Relaxed structures from a DFT study of Rh on Cd's site in CdS (F-43m)

They can include metastable forms and reference structures, such as a clean host or a free molecule. Learned potentials proposed many of the starting structures, and made any amorphous part.

A periodic cell (Cd63RhS64, charge -1, atomic moments summing to 1.7 μB), relaxed in r2SCAN:
128
Lattice="-11.755 0 11.755 0 11.755 11.755 -11.755 11.755 0" pbc="T T T"
Cd -5.876 8.806 2.933
Cd -8.794 11.753 2.96
S -4.405 4.399 4.409
S -7.34 7.334 4.413
S -10.277 10.271 4.417
S -13.217 13.214 4.403
Cd -5.877 -0.002 5.877
Cd -5.875 5.868 5.879
Cd -14.688 8.827 5.861
Cd -8.82 8.805 5.879
Cd -2.929 8.808 5.88
Cd -5.878 11.747 5.876
Cd -11.745 11.753 5.862
Cd -14.68 14.684 5.866
S -7.346 4.399 7.348
S -4.409 7.336 7.345
S -7.344 10.269 7.349
S -16.161 13.227 7.348
S -10.282 13.223 7.349
S -13.228 16.162 7.348
S -10.28 7.327 7.36
S -13.218 10.284 7.35
Cd -8.835 5.84 8.837
Cd -17.649 8.828 8.821
Cd -11.754 8.808 8.815
Cd -5.873 8.808 8.825
Cd -14.695 11.755 8.815
Cd -8.809 11.754 8.811
Cd -17.645 14.684 8.829
Cd -11.751 14.701 8.814
Cd -14.68 17.651 8.829
S -10.295 4.355 10.295
S -13.219 7.333 10.291
S -7.357 7.329 10.281
S -16.159 10.284 10.291
S -10.284 10.281 10.285
S -4.41 10.275 10.28
S -19.108 13.214 10.291
S -13.223 13.224 10.286
S -7.345 13.224 10.284
S -16.161 16.162 10.281
S -10.287 16.167 10.289
S -13.22 19.121 10.289
Rh -11.763 0.208 11.747
Cd -5.858 11.756 11.747
Cd -11.755 5.838 11.754
Cd -14.694 8.808 11.755
Cd -8.815 8.809 11.755
Cd -17.649 11.754 11.762
Cd -11.754 11.755 11.755
Cd -20.603 14.633 11.802
Cd -14.695 14.701 11.757
Cd -8.813 14.701 11.753
Cd -17.621 17.644 11.761
Cd -11.754 17.664 11.755
Cd -14.619 20.658 11.782
S -13.085 22.182 13.092
S -13.213 4.354 13.216
S -16.149 7.327 13.23
S -10.29 7.333 13.219
S -19.093 10.272 13.232
S -13.224 10.281 13.226
S -7.348 10.285 13.218
S -22.036 13.12 13.231
S -16.161 13.224 13.226
S -10.285 13.225 13.224
S -4.398 13.215 13.22
S -19.103 16.163 13.214
S -13.22 16.167 13.221
S -7.344 16.161 13.23
S -16.139 19.133 13.202
S -10.285 19.118 13.223
Cd -11.778 20.655 14.624
Cd -14.62 23.483 14.623
Cd -14.671 5.84 14.674
Cd -11.755 8.809 14.694
Cd -5.861 8.827 14.688
Cd -14.699 11.754 14.699
Cd -8.814 11.756 14.695
Cd -23.46 14.634 14.666
Cd -17.634 14.703 14.695
Cd -11.756 14.701 14.696
Cd -5.862 14.684 14.682
Cd -20.567 17.63 14.696
Cd -8.825 17.649 14.683
Cd -14.685 17.663 14.683
S -13.205 19.132 16.139
S -16.143 22.065 16.143
S -13.227 7.329 16.152
S -16.16 10.269 16.164
S -10.29 10.285 16.16
S -19.082 13.234 16.182
S -13.226 13.224 16.162
S -7.346 13.227 16.162
S -22.049 16.163 16.163
S -16.156 16.184 16.151
S -10.279 16.162 16.163
S -19.102 19.117 16.162
Cd -8.821 8.827 17.647
Cd -11.762 11.755 17.648
Cd -20.568 14.703 17.632
Cd -14.699 14.705 17.63
Cd -8.826 14.684 17.645
Cd -23.503 17.645 17.644
Cd -17.633 17.643 17.631
Cd -11.76 17.647 17.618
S -13.228 10.275 19.098
S -16.185 13.236 19.079
S -10.29 13.215 19.108
S -19.112 16.184 19.11
S -13.218 16.169 19.096
S -22.061 19.133 19.126
S -16.164 19.118 19.101
S -19.122 22.065 19.121
Cd -14.718 11.758 20.545
Cd -11.803 14.645 20.589
Cd -17.633 14.705 20.567
Cd -14.699 17.632 20.566
Cd -20.58 17.663 20.58
Cd -23.482 20.659 20.645
Cd -20.643 23.484 20.643
S -13.239 13.142 22.021
S -16.166 16.168 22.047
S -19.125 19.133 22.061
S -22.173 22.183 22.179
Cd -14.67 14.643 23.46
Cd -17.644 17.647 23.504
Cd -20.641 20.656 23.485

A periodic cell (Cd63RhS64, atomic moments summing to 2.5 μB), relaxed in r2SCAN:
128
Lattice="-11.755 0 11.755 0 11.755 11.755 -11.755 11.755 0" pbc="T T T"
Cd -5.874 2.938 2.936
Cd -8.82 5.884 2.936
S -4.408 4.406 4.408
S -7.348 7.347 4.407
S -10.29 10.287 4.402
S -13.222 13.218 4.403
Cd -8.82 2.938 5.881
Cd -2.936 2.938 5.873
Cd -5.878 5.881 5.877
Cd -14.693 8.818 5.876
Cd -8.82 8.823 5.872
Cd -11.756 11.756 5.876
Cd -8.819 14.692 5.873
S -7.347 4.406 7.347
S -10.285 7.344 7.345
S -4.407 7.347 7.348
S -13.224 10.283 7.348
S -7.346 10.285 7.346
S -16.164 13.222 7.346
S -10.287 13.222 7.348
S -13.224 16.163 7.346
Cd -5.881 2.938 8.818
Cd -14.691 5.873 8.819
Cd -8.82 5.875 8.818
Cd -2.936 5.884 8.818
Cd -17.634 8.818 8.818
Cd -11.755 8.816 8.816
Cd -5.874 8.822 8.818
Cd -14.694 11.757 8.816
Cd -8.817 11.756 8.816
Cd -11.756 14.696 8.816
Cd -5.874 14.692 8.819
Cd -8.818 17.635 8.817
S -10.289 4.4 10.29
S -13.224 7.344 10.286
S -7.345 7.344 10.285
S -16.162 10.283 10.286
S -10.286 10.283 10.286
S -4.403 10.287 10.289
S -19.106 13.218 10.288
S -13.224 13.222 10.286
S -7.348 13.222 10.287
S -16.164 16.163 10.286
S -10.287 16.162 10.287
S -13.222 19.106 10.288
Cd -8.851 2.904 11.758
Cd -11.755 5.876 11.755
Cd -14.694 8.816 11.755
Cd -8.817 8.816 11.754
Cd -2.914 8.844 11.759
Cd -17.633 11.756 11.755
Cd -11.755 11.756 11.755
Cd -5.878 11.756 11.755
Cd -14.694 14.696 11.754
Cd -8.817 14.696 11.755
Cd -17.637 17.631 11.761
Cd -11.755 17.639 11.754
Rh -11.754 23.488 11.756
S -22.127 13.134 13.137
S -13.148 22.113 13.148
S -13.22 4.399 13.221
S -16.165 7.344 13.225
S -10.286 7.344 13.224
S -19.107 10.287 13.22
S -13.224 10.283 13.225
S -7.348 10.283 13.224
S -16.162 13.222 13.224
S -10.286 13.222 13.225
S -4.403 13.218 13.222
S -19.122 16.14 13.215
S -13.223 16.162 13.223
S -7.346 16.163 13.224
S -16.15 19.112 13.217
S -10.288 19.106 13.222
Cd -14.691 5.875 14.691
Cd -8.819 5.873 14.691
Cd -17.637 8.822 14.691
Cd -11.756 8.816 14.693
Cd -5.877 8.818 14.692
Cd -20.604 11.763 14.661
Cd -14.694 11.756 14.694
Cd -8.817 11.757 14.694
Cd -2.911 11.752 14.665
Cd -23.506 14.659 14.658
Cd -17.637 14.692 14.691
Cd -11.755 14.696 14.693
Cd -14.693 17.635 14.692
Cd -11.761 20.598 14.669
S -19.12 13.214 16.146
S -22.049 16.14 16.143
S -16.148 22.044 16.148
S -13.224 7.344 16.165
S -16.164 10.285 16.164
S -10.286 10.283 16.163
S -13.223 13.222 16.163
S -7.346 13.222 16.165
S -16.163 16.158 16.163
S -10.286 16.163 16.164
S -19.103 19.097 16.162
S -13.218 19.111 16.151
Cd -14.691 8.823 17.637
Cd -8.818 8.818 17.634
Cd -17.633 11.764 17.633
Cd -11.755 11.756 17.633
Cd -14.692 14.692 17.637
Cd -23.504 17.631 17.628
Cd -17.633 17.632 17.632
Cd -11.762 17.63 17.637
Cd -17.633 23.505 17.632
S -13.22 10.287 19.108
S -16.145 13.214 19.121
S -10.288 13.218 19.108
S -13.215 16.139 19.123
S -19.102 16.158 19.103
S -22.047 19.112 19.115
S -16.162 19.097 19.104
S -19.116 22.044 19.117
Cd -11.75 8.844 20.596
Cd -14.661 11.763 20.605
Cd -11.759 14.658 20.607
Cd -20.6 23.507 20.599
S -19.114 19.112 22.048
S -13.136 13.133 22.129
S -16.142 16.139 22.05
S -22.117 22.113 22.117
Cd -14.658 14.658 23.506
Cd -17.628 17.63 23.503
Cd -20.597 20.599 23.505

A periodic cell (Cd63RhS64, charge +2, atomic moments summing to 0.8 μB), relaxed in r2SCAN:
128
Lattice="-11.755 0 11.755 0 11.755 11.755 -11.755 11.755 0" pbc="T T T"
Cd -8.818 8.833 0.05
Cd -5.889 2.947 2.943
Cd -8.812 5.872 2.943
Cd -2.935 5.864 2.933
Cd -11.704 8.83 2.942
Cd -5.857 8.791 2.947
Cd -2.948 0.063 2.952
Cd -0.029 2.932 2.953
Cd -8.768 11.69 2.989
S -4.404 4.398 4.404
S -7.348 7.339 4.407
S -10.285 10.282 4.433
S -13.208 13.21 4.422
Cd -5.877 0 5.878
Cd -8.81 2.948 5.864
Cd -2.945 2.951 5.892
Cd -5.878 5.872 5.878
Cd -14.688 8.818 5.888
Cd -8.806 8.79 5.9
Cd -2.95 8.793 5.855
Cd -11.749 11.749 5.923
Cd -5.882 11.746 5.873
Cd -8.818 14.693 5.891
S -4.407 7.341 7.348
S -7.348 10.282 7.348
S -16.164 13.216 7.348
S -13.217 16.167 7.349
S -7.351 4.398 7.352
S -10.294 7.328 7.356
S -13.227 10.275 7.356
S -10.281 13.228 7.355
Cd -8.806 0.063 8.806
Cd -5.865 2.95 8.812
Cd -14.693 5.884 8.818
Cd -8.821 5.864 8.821
Cd -2.943 5.877 8.814
Cd -17.624 8.819 8.823
Cd -11.751 8.814 8.824
Cd -5.898 8.793 8.807
Cd -0.052 8.838 8.816
Cd -8.822 11.748 8.821
Cd -2.995 11.699 8.758
Cd -14.688 11.758 8.823
Cd -11.759 14.691 8.823
Cd -5.895 14.694 8.815
Cd -8.825 17.635 8.822
S -10.308 4.37 10.303
S -13.226 7.339 10.284
S -7.355 7.33 10.293
S -16.155 10.276 10.283
S -10.287 10.28 10.286
S -4.428 10.288 10.285
S -19.091 13.209 10.304
S -13.223 13.222 10.287
S -7.355 13.227 10.28
S -16.162 16.167 10.294
S -10.283 16.161 10.283
S -13.211 19.11 10.3
Cd -8.808 2.928 11.729
Cd -2.935 8.84 11.706
Cd -5.922 11.75 11.749
Rh -11.758 0.061 11.754
Cd -11.757 5.898 11.754
Cd -14.686 8.815 11.759
Cd -8.825 8.815 11.75
Cd -17.588 11.749 11.761
Cd -11.756 11.753 11.755
Cd -14.688 14.691 11.752
Cd -8.823 14.691 11.758
Cd -2.951 14.68 11.774
Cd -17.629 17.638 11.761
Cd -11.755 17.602 11.755
S -22.135 13.01 13.137
S -13.043 22.235 13.056
S -13.207 4.37 13.202
S -16.155 7.328 13.216
S -10.286 7.339 13.224
S -19.081 10.284 13.224
S -13.224 10.28 13.223
S -7.355 10.275 13.226
S -16.156 13.228 13.229
S -10.287 13.222 13.223
S -4.417 13.207 13.208
S -19.125 16.137 13.222
S -13.227 16.161 13.227
S -7.347 16.163 13.218
S -16.127 19.142 13.213
S -10.297 19.105 13.213
Cd -8.819 5.887 14.691
Cd -11.76 8.815 14.685
Cd -5.886 8.821 14.688
Cd -14.69 11.748 14.688
Cd -8.823 11.758 14.687
Cd -17.62 14.693 14.692
Cd -11.752 14.691 14.687
Cd -14.688 17.634 14.685
S -22.042 16.139 16.143
S -13.216 19.137 16.129
S -16.133 22.045 16.135
S -13.218 7.329 16.154
S -16.164 10.282 16.161
S -10.283 10.275 16.154
S -19.11 13.231 16.156
S -13.23 13.227 16.154
S -7.345 13.214 16.163
S -16.162 16.174 16.156
S -10.292 16.164 16.162
S -19.102 19.104 16.163
Cd -8.823 8.82 17.623
Cd -11.761 11.75 17.586
Cd -14.696 14.694 17.614
Cd -23.506 17.639 17.638
Cd -17.634 17.635 17.631
Cd -11.761 17.635 17.627
S -13.226 10.287 19.079
S -16.165 13.233 19.1
S -10.301 13.208 19.09
S -13.227 16.137 19.119
S -19.108 16.175 19.105
S -22.052 19.142 19.138
S -16.165 19.102 19.102
S -19.131 22.045 19.132
Cd -11.734 14.683 20.554
S -16.145 16.136 22.04
S -13.14 13.021 22.12
S -19.137 19.138 22.051
S -22.215 22.236 22.218
Cd -17.638 17.635 23.504

A periodic cell (Cd26RhS27, charge +3), relaxed in HSE06:
54
Lattice="-8.8163 0 8.8163 0 8.8163 8.8163 -8.8163 8.8163 0" pbc="T T T"
Cd -2.991 2.975 0.107
Cd -5.824 5.812 0.082
Cd -5.874 2.949 2.945
Cd -2.952 5.874 2.938
Cd -2.993 0.081 2.999
Cd -0.105 2.994 2.993
Cd -8.737 5.809 2.992
Cd -5.837 8.709 2.977
S -4.412 4.407 4.405
S -7.37 7.346 4.412
S -10.279 10.268 4.423
Cd -5.815 0.08 5.825
Cd -8.711 2.974 5.826
Cd -0.085 5.83 5.826
Cd -3.017 8.699 5.801
Cd -2.947 2.96 5.868
Cd -11.731 5.867 5.9
Cd -5.88 5.874 5.865
Cd -8.822 8.814 5.915
Cd -5.895 11.726 5.886
S -10.288 7.331 7.343
S -7.35 10.275 7.345
S -7.361 4.412 7.356
S -4.427 7.347 7.359
S -13.207 10.268 7.353
S -10.275 13.215 7.358
Cd -5.824 2.99 8.71
Cd -2.992 5.83 8.73
Cd -8.816 5.918 8.817
Cd -11.714 8.814 8.81
Cd -5.925 8.815 8.817
Cd -8.823 11.714 8.809
Rh -8.812 17.582 8.821
S -16.374 10.082 10.07
S -10.119 16.337 10.112
S -10.277 4.413 10.272
S -13.216 7.347 10.262
S -7.343 7.331 10.291
S -10.286 10.274 10.283
S -4.424 10.256 10.283
S -13.226 13.209 10.286
S -7.362 13.202 10.271
Cd -5.892 5.882 11.739
Cd -8.815 8.815 11.71
Cd -11.746 11.725 11.735
S -10.274 7.348 13.208
S -13.236 10.274 13.211
S -7.349 10.255 13.211
S -16.161 13.21 13.225
S -10.289 13.19 13.228
S -13.217 16.137 13.231
S -13.22 13.193 16.16
S -16.332 16.336 16.335
S -10.073 10.062 16.382

A periodic cell (Cd26RhS27, charge +2, net moment 1 μB), relaxed in HSE06:
54
Lattice="-8.8163 0 8.8163 0 8.8163 8.8163 -8.8163 8.8163 0" pbc="T T T"
Cd -5.863 5.868 0.06
Cd -5.877 2.945 2.936
Cd -2.935 5.841 2.928
Cd -2.961 0.071 2.964
Cd -0.047 2.94 2.966
Cd -8.755 5.865 2.958
Cd -5.823 8.722 2.995
S -4.41 4.39 4.407
S -7.352 7.329 4.435
S -10.275 10.267 4.427
Cd -3.007 8.734 5.808
Cd -5.854 0.07 5.854
Cd -2.942 2.954 5.878
Cd -5.886 5.841 5.885
Cd -11.743 5.87 5.889
Cd -0.065 5.878 5.859
Cd -8.816 8.805 5.909
Cd -5.893 11.744 5.886
S -10.284 7.322 7.348
S -4.433 7.334 7.347
S -7.349 10.277 7.347
S -7.367 4.364 7.36
S -13.209 10.265 7.359
S -10.274 13.222 7.359
Rh -8.822 0.06 8.812
Cd -5.856 2.937 8.772
Cd -8.817 5.883 8.815
Cd -2.954 5.879 8.754
Cd -11.723 8.805 8.816
Cd -5.913 8.805 8.812
Cd -8.819 11.729 8.813
Cd -2.966 11.747 8.849
S -10.092 16.35 10.109
S -16.252 10.041 10.202
S -10.272 4.364 10.266
S -13.2 7.33 10.28
S -7.348 7.322 10.284
S -10.285 10.276 10.282
S -4.421 10.261 10.273
S -13.219 13.222 10.273
S -7.359 13.214 10.274
Cd -5.887 5.878 11.745
Cd -8.82 8.806 11.719
Cd -11.747 11.743 11.736
S -10.287 7.334 13.197
S -13.233 10.293 13.215
S -7.358 10.262 13.208
S -16.174 13.223 13.232
S -10.283 13.216 13.212
S -13.222 16.162 13.227
Cd -8.781 11.75 14.66
S -10.212 10.061 16.23
S -13.235 13.217 16.169
S -16.346 16.352 16.353

A periodic cell (Cd26RhS27, net moment 3 μB), relaxed in HSE06:
54
Lattice="-8.8163 0 8.8163 0 8.8163 8.8163 -8.8163 8.8163 0" pbc="T T T"
Cd -2.924 0.005 2.924
Cd -5.877 2.948 2.94
Cd -8.821 5.898 2.929
S -4.407 4.411 4.409
S -7.348 7.348 4.407
S -10.284 10.283 4.407
Cd -5.892 0.005 5.892
Cd -8.82 2.922 5.901
Cd -2.94 2.948 5.875
Cd -11.755 5.882 5.878
Cd -5.879 5.887 5.877
Cd -8.817 8.824 5.878
S -7.347 4.404 7.349
S -10.284 7.344 7.348
S -4.407 7.348 7.348
S -13.224 10.283 7.348
S -7.347 10.286 7.348
S -10.285 13.227 7.346
Cd -11.732 2.922 8.813
Cd -5.899 2.924 8.819
Cd -14.704 5.898 8.812
Cd -8.816 5.882 8.816
Cd -2.929 5.899 8.819
Cd -11.753 8.825 8.816
Cd -5.879 8.824 8.816
Cd -8.817 11.767 8.815
Rh -8.813 17.606 8.819
S -16.233 10.214 10.214
S -10.229 16.218 10.229
S -10.283 4.404 10.286
S -13.224 7.348 10.285
S -7.346 7.344 10.287
S -10.284 10.286 10.286
S -4.407 10.283 10.287
S -13.227 13.218 10.279
S -7.346 13.226 10.287
Cd -8.812 2.924 11.732
Cd -14.714 8.83 11.735
Cd -11.755 5.887 11.754
Cd -5.878 5.882 11.755
Cd -8.816 8.824 11.754
Cd -11.757 11.762 11.758
S -10.283 7.348 13.227
S -13.223 10.276 13.226
S -7.346 10.283 13.227
S -16.169 13.218 13.222
S -10.277 13.217 13.23
S -13.223 16.166 13.225
Cd -8.812 5.899 14.704
Cd -11.734 8.831 14.715
Cd -14.691 11.762 14.692
S -10.211 10.211 16.239
S -13.219 13.217 16.172
S -16.218 16.218 16.221

A periodic cell (Cd26RhS27, charge -1, net moment 2 μB), relaxed in HSE06:
54
Lattice="-8.8163 0 8.8163 0 8.8163 8.8163 -8.8163 8.8163 0" pbc="T T T"
Cd -2.916 5.838 2.922
Cd -5.857 8.808 2.961
S -4.404 4.385 4.411
S -7.335 7.318 4.429
S -10.279 10.271 4.411
Cd -5.893 5.837 5.9
Cd -8.807 8.812 5.872
Cd -2.963 8.814 5.852
Cd -11.747 11.747 5.886
S -4.419 7.321 7.34
S -7.341 10.285 7.346
S -10.283 13.225 7.348
S -7.359 4.348 7.36
S -10.279 7.333 7.354
S -13.225 10.271 7.353
Rh -8.823 0.202 8.812
Cd -8.817 5.848 8.816
Cd -11.762 8.812 8.824
Cd -5.868 8.813 8.81
Cd -8.815 11.771 8.818
Cd -11.69 14.768 8.845
Cd -14.714 11.706 8.872
S -10.175 16.275 10.182
S -10.27 4.347 10.275
S -13.204 7.319 10.297
S -7.353 7.335 10.279
S -16.136 10.196 10.315
S -10.288 10.286 10.29
S -4.403 10.272 10.283
S -13.213 13.247 10.268
S -7.343 13.223 10.29
Cd -17.575 11.707 11.74
Cd -8.841 14.766 11.695
Cd -11.698 17.599 11.702
Cd -8.824 8.814 11.762
Cd -5.881 11.746 11.751
Cd -11.76 11.787 11.753
Cd -14.687 14.699 11.761
S -10.291 7.322 13.212
S -13.227 10.308 13.222
S -7.35 10.272 13.227
S -16.179 13.247 13.239
S -10.274 13.25 13.206
S -13.225 16.182 13.223
Cd -8.874 11.717 14.7
Cd -14.693 11.787 14.692
Cd -11.765 14.701 14.684
Cd -14.749 17.599 14.748
Cd -17.603 14.769 14.758
S -10.321 10.216 16.124
S -13.24 13.25 16.179
S -16.267 16.277 16.274
Cd -11.743 11.715 17.575
Cd -14.755 14.767 17.608

A periodic cell (Cd26RhS27, charge -3), relaxed in HSE06 with forces of up to 0.21 eV/Å left:
54
Lattice="-8.8163 0 8.8163 0 8.8163 8.8163 -8.8163 8.8163 0" pbc="T T T"
S -4.412 4.412 4.396
S -7.332 7.366 4.379
S -10.273 10.283 4.366
Cd -2.971 2.884 5.838
Cd -0.046 5.748 5.79
Cd -8.814 8.838 5.844
Cd -5.867 5.924 5.878
Cd -6.619 0.475 6.64
S -7.338 4.435 7.333
S -10.282 7.363 7.34
S -4.363 7.369 7.334
S -7.324 10.289 7.328
S -10.336 13.145 7.337
S -13.22 10.348 7.408
Rh -17.215 8.795 8.544
Cd -8.814 5.885 8.811
Cd -11.792 8.817 8.808
Cd -5.835 8.834 8.812
Cd -8.818 11.756 8.811
Cd -5.868 14.586 8.809
Cd -11.604 14.807 8.844
Cd -14.692 11.836 8.925
S -16.252 10.237 10.096
S -10.049 16.335 10.09
S -10.301 4.418 10.265
S -13.266 7.331 10.262
S -7.338 7.361 10.28
S -10.294 10.266 10.294
S -4.352 10.274 10.271
S -7.342 13.141 10.335
S -13.165 13.335 10.302
Cd -8.766 2.874 11.631
Cd -14.781 8.924 11.648
Cd -8.843 14.778 11.64
Cd -11.77 5.908 11.726
Cd -11.664 17.491 11.673
Cd -8.812 8.812 11.79
Cd -5.845 11.679 11.776
Cd -11.756 11.793 11.759
Cd -14.617 14.802 11.833
S -16.132 13.172 13.123
S -10.306 7.333 13.227
S -13.21 10.268 13.188
S -7.402 10.325 13.234
S -10.3 13.314 13.191
S -13.25 16.319 13.26
Cd -11.838 14.786 14.628
Cd -14.654 11.778 14.652
Cd -8.943 11.793 14.716
Cd -11.647 8.963 14.775
S -13.142 13.172 16.144
S -16.285 15.796 16.204
S -10.004 10.131 16.29
Cd -11.611 11.634 17.513

A periodic cell (Cd26RhS27, charge -3), relaxed in HSE06 with forces of up to 0.12 eV/Å left:
54
Lattice="-8.8163 0 8.8163 0 8.8163 8.8163 -8.8163 8.8163 0" pbc="T T T"
S -4.408 4.409 4.396
S -7.329 7.371 4.371
S -10.283 10.276 4.367
Cd -2.973 2.882 5.837
Cd -0.067 5.723 5.771
Cd -8.813 8.835 5.849
Cd -5.859 5.93 5.863
Cd -6.591 0.467 6.612
S -7.33 4.451 7.326
S -10.288 7.361 7.335
S -4.36 7.369 7.331
S -7.326 10.29 7.327
S -10.341 13.146 7.337
S -13.223 10.345 7.41
Rh -17.182 8.803 8.527
Cd -8.813 5.897 8.809
Cd -11.781 8.818 8.811
Cd -5.845 8.833 8.809
Cd -8.817 11.752 8.811
Cd -5.862 14.581 8.809
Cd -11.619 14.8 8.839
Cd -5.866 3.039 8.904
S -16.23 10.29 10.134
S -10.101 16.307 10.139
S -10.3 4.424 10.269
S -13.274 7.334 10.256
S -7.334 7.36 10.283
S -10.293 10.271 10.295
S -4.351 10.267 10.276
S -7.338 13.15 10.331
S -13.167 13.335 10.303
Cd -8.799 2.891 11.658
Cd -11.783 5.903 11.721
Cd -14.764 8.912 11.657
Cd -8.839 14.769 11.656
Cd -11.695 17.489 11.702
Cd -8.81 8.814 11.782
Cd -5.84 11.687 11.773
Cd -11.753 11.795 11.754
Cd -14.62 14.806 11.836
S -16.128 13.165 13.128
S -10.304 7.322 13.214
S -13.193 10.259 13.201
S -7.392 10.324 13.235
S -10.298 13.306 13.201
S -13.277 16.325 13.287
Cd -11.842 14.79 14.629
Cd -14.655 11.768 14.659
Cd -8.907 11.811 14.705
Cd -11.644 8.906 14.756
S -16.243 15.785 16.131
S -13.135 13.161 16.15
S -10.052 10.173 16.255
Cd -11.624 11.649 17.562

A periodic cell (Cd26RhS27, charge -2, net moment 1 μB), relaxed in HSE06 with forces of up to 0.10 eV/Å left:
54
Lattice="-8.8163 0 8.8163 0 8.8163 8.8163 -8.8163 8.8163 0" pbc="T T T"
S -4.411 4.393 4.406
S -7.348 7.338 4.383
S -10.296 10.279 4.402
Cd -0.025 5.848 5.868
Cd -5.881 5.89 5.865
Cd -8.809 8.818 5.854
Cd -11.789 11.715 5.881
S -7.349 4.412 7.341
S -4.393 7.333 7.336
S -10.287 7.353 7.342
S -7.333 10.273 7.335
S -10.306 13.176 7.34
S -13.274 10.262 7.36
Cd -8.815 5.886 8.813
Rh -17.436 8.84 8.805
Cd -11.778 8.815 8.817
Cd -5.85 8.817 8.808
Cd -8.813 11.742 8.812
Cd -11.685 14.742 8.833
Cd -5.922 14.696 8.778
Cd -5.911 2.947 8.855
S -10.164 16.249 10.156
S -10.302 4.429 10.285
S -7.337 7.349 10.287
S -13.273 7.351 10.274
S -16.207 10.343 10.317
S -10.291 10.27 10.289
S -4.392 10.281 10.284
S -13.196 13.243 10.273
S -7.349 13.2 10.289
Cd -11.79 5.903 11.741
Cd -14.735 8.881 11.731
Cd -8.856 14.736 11.69
Cd -11.673 17.593 11.668
Cd -8.827 2.975 11.765
Cd -8.818 8.815 11.772
Cd -5.88 11.734 11.758
Cd -11.757 11.767 11.766
Cd -14.666 14.71 11.759
S -10.304 7.333 13.22
S -13.195 10.267 13.241
S -7.353 10.277 13.243
S -16.139 13.229 13.224
S -10.266 13.226 13.224
S -13.199 16.196 13.21
Cd -8.865 11.717 14.748
Cd -14.665 11.761 14.687
Cd -11.76 14.699 14.677
Cd -14.759 17.573 14.732
Cd -11.684 8.862 14.759
S -16.239 16.105 16.148
S -13.197 13.212 16.175
S -10.17 10.184 16.274
Cd -11.69 11.709 17.593

A periodic cell (Cd26RhS27, charge +1, net moment 4 μB), relaxed in HSE06:
54
Lattice="-8.8163 0 8.8163 0 8.8163 8.8163 -8.8163 8.8163 0" pbc="T T T"
Cd -2.935 0.044 2.92
Cd -5.879 2.959 2.925
Cd -8.795 5.896 2.921
S -4.402 4.415 4.387
S -7.349 7.361 4.388
S -10.266 10.291 4.387
Cd -8.789 2.976 5.847
Cd -2.93 2.959 5.849
Cd -5.871 5.893 5.849
Cd -5.876 0.048 5.857
Cd -11.753 5.912 5.869
Cd -8.807 8.835 5.872
S -7.355 4.428 7.332
S -10.285 7.367 7.33
S -4.405 7.36 7.325
S -13.218 10.299 7.329
S -7.338 10.298 7.329
S -10.27 13.23 7.33
Cd -11.749 2.966 8.826
Cd -5.878 2.966 8.766
Cd -14.691 5.893 8.828
Cd -8.814 5.922 8.796
Cd -2.939 5.888 8.767
Cd -11.747 8.84 8.798
Cd -5.879 8.837 8.793
Cd -8.813 11.756 8.798
S -16.246 10.195 10.158
S -10.216 16.267 10.167
S -10.271 4.429 10.262
S -13.22 7.364 10.268
S -7.341 7.366 10.266
S -10.289 10.298 10.268
S -4.406 10.298 10.265
S -13.227 13.236 10.258
S -7.354 13.232 10.266
Cd -8.839 2.974 11.742
Cd -11.756 5.898 11.74
Cd -5.877 5.911 11.728
Cd -14.692 8.818 11.74
Cd -8.819 8.837 11.719
Cd -11.755 11.773 11.728
S -10.276 7.365 13.204
S -13.221 10.296 13.208
S -7.359 10.293 13.207
S -16.157 13.241 13.206
S -10.289 13.241 13.207
S -13.221 16.188 13.207
Cd -8.837 5.898 14.673
Cd -11.75 8.818 14.671
Cd -14.691 11.776 14.684
S -13.217 13.238 16.157
S -16.227 16.268 16.243
S -10.19 10.192 16.258
Rh -8.811 8.823 17.615

A periodic cell (Cd26RhS27, charge +1, net moment 2 μB), relaxed in HSE06 with forces of up to 0.19 eV/Å left:
54
Lattice="-8.8163 0 8.8163 0 8.8163 8.8163 -8.8163 8.8163 0" pbc="T T T"
Cd -5.876 5.887 0.043
Cd -2.905 0.038 2.884
Cd -5.859 2.933 2.94
Cd -8.77 5.889 2.912
S -4.404 4.42 4.388
S -7.348 7.372 4.38
S -10.259 10.283 4.366
Cd -2.949 2.933 5.832
Cd -5.875 5.904 5.846
Cd -5.907 0.045 5.892
Cd -8.809 2.975 5.864
Cd -11.75 5.911 5.864
Cd -0.047 5.892 5.867
Cd -8.808 8.837 5.87
S -7.347 4.434 7.326
S -10.282 7.364 7.327
S -4.408 7.369 7.324
S -13.231 10.289 7.342
S -7.34 10.3 7.326
S -10.292 13.194 7.314
Cd -2.939 5.883 8.737
Cd -11.744 2.972 8.809
Cd -5.88 2.975 8.78
Cd -8.813 5.916 8.796
Cd -11.741 8.838 8.799
Cd -5.886 8.837 8.793
Cd -8.814 11.754 8.796
S -10.114 16.246 10.082
S -16.258 10.216 10.155
S -10.277 4.432 10.266
S -13.216 7.37 10.27
S -7.343 7.364 10.268
S -10.285 10.301 10.27
S -4.39 10.287 10.25
S -7.334 13.195 10.281
S -13.21 13.256 10.263
Cd -8.818 2.975 11.728
Cd -11.752 5.904 11.744
Cd -5.879 5.911 11.73
Cd -14.704 8.84 11.719
Cd -8.818 8.838 11.722
Cd -11.754 11.77 11.734
S -10.278 7.373 13.213
S -13.221 10.296 13.207
S -7.365 10.287 13.224
S -16.16 13.259 13.223
S -10.285 13.257 13.193
S -13.223 16.205 13.208
Cd -11.738 8.841 14.693
Cd -14.69 11.771 14.678
S -13.235 13.258 16.151
S -10.174 10.212 16.253
S -16.336 16.262 16.335
Rh -8.813 8.809 17.622
